Formula; Space group; Case; Method; Remark; Result; observed
Ti2N2O; Cmc21; -; GGA-PBEsol; -; θD^el 415.1 K; -
MoTi; Cmmm, orthorhombic; under an applied pressure of 12 GPa; GGA-PBE; -; "DOS at EF 1.094 states/eV per atom; mean Fermi velocity ⟨vF⟩ 4.769 10⁵ m/s"; -
Ag2CdGe; Fm-3m, cubic; -; GGA-PBE; -; softest optical mode frequency at q = 0 (negative if unstable) 72.56 cm-1; -
wurtzite InSb; -; -; GGA-PBE; -; "shear modulus (VRH average) 18.82 GPa; VRH-averaged elastic modulus E 48.26 GPa; elastic constant C11 64.00 GPa; elastic constant C12 26.33 GPa; elastic constant C13 19.26 GPa; elastic constant C33 74.43 GPa"; "InSb (F-43m): shear modulus 22.1 GPa (isotropic average of measured elastic constants); InSb (zincblende, F-43m): Young's modulus 61.9 GPa (isotropic polycrystal average)"
Al2CuPd; P-3m1, trigonal; lattice fixed to that of AuCuAl2; PET-OMAD-S (machine-learned potential); without LO-TO splitting; highest optical phonon frequency at Γ 245 cm-1; -
VCr2O5; Cmcm, orthorhombic; -; PBE+U; -; magnetic moment 0.88 μB per atom; -
AgLi4F5; R-3m, rhombohedral; -; PET-MAD-S 1.6 (machine-learned potential); without LO-TO splitting; highest optical phonon frequency at Γ 611 cm-1; -
BiCuAsCl; R3m, rhombohedral; -; PBE+D3(BJ); -; hole eff. mass (directional harmonic avg.) 0.736 m_e; -
Zn3MgO4; P3m1, trigonal; biaxially strained by +1% in the (0001) plane; r²SCAN; -; average volume per atom 12.0 A^3/atom; -
Ca4AuMnO6; Cmcm; -; PBE+U; -; "lattice parameter a 12.24 Å; lattice parameter b 5.267 Å; c 10.59 Å"; -
NiCoMn2; P2/m, monoclinic; -; WC; not the ground state; calculated energy band gap 0.00 eV; -
Ga4Ti5; P63/mcm, hexagonal; +3% [0001] uniaxial strain; LDA (VWN); -; calculated energy band gap 0.00 eV; -